DFT results

At the DFT (PBEsol) level, CoNiSn in P3m1, trigonal shows a DOS within ~0.2 eV of EF of 0.879 states/eV per atom, a spin polarization near the Fermi level of -23.25 % and a largest on-site spin moment of 0.594 Bohr magnetons.
According to r²SCAN+rVV10, Rh2CoPtAl4 in P4/mmm, tetragonal has a DOS within ~0.2 eV of EF of 0.342 states/eV per atom, a spin polarization near the Fermi level of 34.27 % and a largest on-site spin moment of 0.948 Bohr magnetons.
According to r²SCAN+rVV10, Ti2ZrNbSi4 in Pm, monoclinic has a DOS within ~0.2 eV of EF of 0.437 states/eV per atom.
According to PBE+U, CuInO2 in P4mm, tetragonal has a DOS within ~0.2 eV of EF of 0.333 states/eV per atom and a mean Fermi speed of 5.155 10⁵ m/s.
According to DFT (PBEsol), Au7Cu in C2/m (+2% biaxial strain in the (100) plane) (remark: doubtful: the k-mesh, or the interpolation on it, may be too coarse) has a DOS within ~0.2 eV of EF of 0.275 states/eV per atom.
According to WC, rock-salt LaTe in Fm-3m has a DOS within ~0.2 eV of EF of 0.682 states/eV per atom and a mean Fermi speed of 6.526 10⁵ m/s.
At the optB88-vdW level, ZrW3TiC5 in R3m, rhombohedral (at a pressure of 6 GPa) shows a DOS within ~0.2 eV of EF of 0.435 states/eV per atom.
At the DFT (LDA) level, IrPtNi2Si4 in Pm, monoclinic (biaxial ε∥ = +2.4%, (100) plane) shows a DOS within ~0.2 eV of EF of 0.340 states/eV per atom.
According to DFT (LDA), face-centered cubic Co has a DOS within ~0.2 eV of EF of 1.101 states/eV per atom, a mean Fermi speed of 3.915 10⁵ m/s, a spin polarization near the Fermi level of -73.52 %, an isotropic shear modulus μ (Hill approximation) of 122.3 GPa, a VRH Young's modulus of 317.1 GPa and a second-order elastic constant C11 of 358.8 GPa. Experiment gives it a Young's modulus of 199.7 GPa (β (fcc), 298 K) and a C11 of 225 GPa (298 K). Experiment gives Co (P63/mmc) a shear modulus of 76.5 GPa.
At the DFT (PBE) level, NbZrSnO6 in P3m1 (on the lattice of NbZrTiO6) shows a DOS within ~0.2 eV of EF of 0.522 states/eV per atom.
At the DFT (r2SCAN) level, LaNiSnH2 in P63/mmc, hexagonal shows a DOS within ~0.2 eV of EF of 0.330 states/eV per atom.
According to DFT (PBE), SnZn3Te4 in P4/mmm (at 1 GPa) has a DOS within ~0.2 eV of EF of 0.316 states/eV per atom.